First-principles data

formula; symmetry; measured; theory; atomic volume [Å³/atom]
FePS3; C2/m, No. 12; volume 19.57 Å³/atom (diffraction); HSE06; 22
Pt2Si; I4/mmm; volume 15.49 Å³/atom (diffraction); HSE06+D3; 15
rock-salt RbCl; Fm-3m; volume 35.63 Å³/atom (diffraction); PBE0; 37
orthorhombic PSi; -; volume 20.64 Å³/atom (293 K, diffraction); MACE-MPA-0 (a learned potential that was trained on PBE), at its own relaxed structure and not DFT's; 22